We ran vdW-DF3-opt1 on Mg$_2$Si (space group P4/nmm, tetragonal) and found that its formation energy is -0.09 eV/atom. In the lab, Mg2Si (Fm-3m) shows a formation enthalpy of -67 kJ/mol.
We ran MACE-MPA-0 (machine-learned potential) on Ag$_2$CuLa (space group F$\bar{4}$3m, cubic) (remark: without LO-TO splitting) and found that its highest zone-center phonon frequency is 121 cm-1.
When HfSi$_2$Ta (space group P4/mmm, tetragonal) (in the HfTaAl$_2$ lattice) is calculated with DFT-r2SCAN, the resistivity times mean free path, ρλ (along c) is 8.342 10⁻¹⁶ Ω m².
When Ag$_2$AsBiO$_6$ (space group C2, monoclinic) (under uniaxial strain of +1.2% in the [100] direction) is calculated with PET-OMat-S (machine-learned potential), the energy relative to the unstrained cell is 0.757 meV/atom and the uniaxial stress, positive in tension is 1.413 GPa.
When CaHfSb2 (space group R3m) is calculated with MACE-MPA-0 (machine-learned potential), the lowest optical phonon at the zone centre (negative if imaginary) is 98.04 cm⁻¹.
We ran HSE03 on CuNi (space group P$\bar{6}$m2, hexagonal) and found that its calculated band gap is 0.00 eV.
We ran DFT-PBEsol on CuNiRu (space group I4mm, tetragonal) and found that its elastic Debye temperature is 440.9 K.
We ran vdW-DF2 on 2H β-GaSe and found that its volume is 28.2 Å³/atom. In the lab, GaSe (P63/mmc) shows a volume of 24.13 Å³/atom (diffraction).
We ran BLYP on Co$_2$NiRuSi$_8$ (space group P4/mmm, tetragonal) (+3% biaxial strain parallel to (001)) and found that its density of states within about 0.4 eV of the Fermi level is 0.401 states/eV per atom.
When LaAlSeS (space group Pm) is calculated with DFT-r2SCAN (remark: doubtful: the cell and its end members may not have kept one structure), the energy of mixing from LaAlSe2 and LaAlS2 in the Pmn21 structure is 11.01 meV/atom.
When Zr4Sc2C3 (space group C2/m) is calculated with HISS, the volume is 17.2 Å³/atom.
We ran HSE06+D3(BJ) on S$_3$Se$_3$TiZr$_2$ (space group P3m1, trigonal) and found that its volume is 21.4 Å³/atom.
We ran DFT-HSE06 on C$_4$NbW$_3$ (space group Cmm2, orthorhombic) and found that its density of states within about 0.2 eV of the Fermi level is 0.297 states/eV per atom.
We ran DFT-r2SCAN on Cl$_2$I$_2$InNaRb$_2$ (space group P2/m, monoclinic) and found that its volume is 38.8 Å³/atom.
We ran MACE-MPA-0 (machine-learned potential) on KRbSe (space group Pnma, orthorhombic) and found that its volume is 36.8 Å³/atom.
We ran DFT-PBEsol on Ge$_2$PbSi$_2$Sn (space group P$\bar{1}$, triclinic) and found that its bulk modulus is 57 GPa.
When Al$_2$Ba$_3$O$_9$W (space group P$\bar{3}$m1, trigonal) is calculated with DFT-r2SCAN (remark: without LO-TO splitting), the highest zone-center phonon frequency is 772 cm-1.
When SrMgCd2Zn2 (space group P-3m1) is calculated with PET-OMAD-S (machine-learned potential), the lowest optical phonon at the zone centre (negative if imaginary) is 60.47 cm⁻¹.
When CGe$_5$Si$_2$ (space group P3m1, trigonal) is calculated with LAK, the volume is 20.3 Å³/atom.
We ran DFT-r2SCAN on hexagonal Hf₂TlN (space group P6₃/mmc) (remark: without LO-TO splitting) and found that its highest zone-center phonon frequency is 523 cm-1.
We ran OFR2 on CoLa$_3$Sn (space group Pm$\bar{3}$m, cubic) (-0.8% biaxial strain parallel to (111)) and found that its volume is 28.3 Å³/atom.
When PtNiSi (space group P3m1) (+1.2% uniaxial strain along [1-100]) is calculated with MACE-MPA-0 (machine-learned potential), the volume is 13.8 Å³/atom.
We ran DFT-HSE06 on CoCrNb (space group Imma, orthorhombic) and found that its density of states within about 0.2 eV of the Fermi level is 0.625 states/eV per atom.
When O$_2$Ru$_2$S$_4$Sr (space group C2, monoclinic) (+1% biaxial strain parallel to (001)) is calculated with r2SCAN+SOC, the density of states within about 0.2 eV of the Fermi level is 0.462 states/eV per atom, the energy relative to the unstrained cell is 1.991 meV/atom and the mean in-plane stress, positive in tension is 1.681 GPa.